Simulation summary

## Ni7 Ta1 in P-6m2, No. 187
r2SCAN results
heat of formation: -0.1 eV atom⁻¹

## CoNi12Au3 in P4/mmm
r2SCAN results
magnetic moment per atom: 0.6 Bohr magnetons per atom

## FeCo2Ga in Fm-3m
r2SCAN results
cell length a: 5.671 Å
crystal density: 8.864 g/cc
mean nearest-neighbor separation: 2.456 Å
experiment: a = 5.741 Å (polycrystal, 295 K, powder X-ray diffraction)

## C18H12N2Se2 in P-1, No. 2, at 6 gigapascals
HSE06+D3(BJ) results
calculated electronic band gap: 0.0 eV